Computed values

BaAu2Ge2 in No. 139, neutral Au monovacancy, Au-rich; r²SCAN; defect formation energy: 0.61 eV
Pr3Pd6Sb5 in No. 59; r²SCAN; incompressibility: 95 GPa
BaPtAl6 in No. 123; r²SCAN; formation enthalpy: -0.54 eV atom⁻¹
Ba2SiO4 in Pnma; r²SCAN; volume: 18.7 Å3/atom [experimental value: volume 15.84 Å³/atom (diffraction)]
tungsten hemiboride in No. 140; PBEsol; volume: 12.1 Å3/atom [experimental value: volume 12.26 Å³/atom (diffraction)]
Ca5Rh in No. 62; r²SCAN+rVV10; formation enthalpy: -0.20 eV atom⁻¹
Zn2Sn2As3P in C2; r²SCAN; crystal density: 5.27 g/cc; energy relative to the most stable decomposition products: 2 meV atom⁻¹; E_coh per atom: 2.94 eV atom⁻¹
hexagonal Y3Ge5 in No. 190; r²SCAN (remark: with most of the surface rearranged); surface energy weighted by Wulff facet area fractions: 0.892 J/m2; relative area of the most exposed facet family in the Wulff construction: 68 %; degree of flatness of the equilibrium particle shape: 1; elongation of the equilibrium crystal habit: 1.17; ECS sphericity: 0.93; E_form (5 nm NP): -0.620 eV atom⁻¹
LiCaBi in Pnma; r²SCAN+rVV10; formation enthalpy: -0.97 eV atom⁻¹
(30-31)-oriented SrPd3Cu2 surface in No. 191; r²SCAN+rVV10; work function Φ: 3.94 eV
Ru2Ir in Cmcm; r²SCAN (remark: 49% if the elements aren't told apart); relative area of the most exposed facet family in the Wulff construction: 36 %
Gd2(CN2)NI in Cmmm, (110) surface; r²SCAN; specific surface energy: 0.70 J/m2
(001)-oriented Hf3Te2 surface in No. 139; r²SCAN+D4; work function Φ: 4.04 eV
BaMg7Cd24Te32 in No. 42; HSEsol; formation enthalpy: -0.67 eV atom⁻¹
Al2Ge2O7 in No. 15, neutral O monovacancy; HSE06; ΔM_tot per vacancy: 0.00 μ_B
MgCdZn2Se4 in No. 82; HSE06; theoretical electronic band gap: 2.47 eV
Mg7Zn16BiAs16 in C2/m; r²SCANh; theoretical electronic band gap: 0.00 eV
La2Al7 in P-3m1; r²SCAN; magnetic moment per atom: 0.00 Bohr magnetons per atom
Ruddlesden-Popper Ba2ZrO4 in I4/mmm; PBEsol; incompressibility: 118 GPa
Na2Pt3Sb in No. 166; r²SCAN; G: 50 GPa; tensile modulus: 131 GPa
(10-17)-oriented silver tin diselenide surface in No. 166; RPBE; specific surface energy: 0.16 J/m2
MnAu4 in No. 87; r²SCAN; volume: 17.1 Å3/atom
Ca2Ge7O16 in No. 117; HSE06 with spin-orbit coupling; theoretical electronic band gap: 5.05 eV [experimental value: optical gap 5.5 eV (powder, diffuse reflectance)]
CaLa3O4Se3 in No. 38; r²SCAN; magnetic moment per atom: 0.00 Bohr magnetons per atom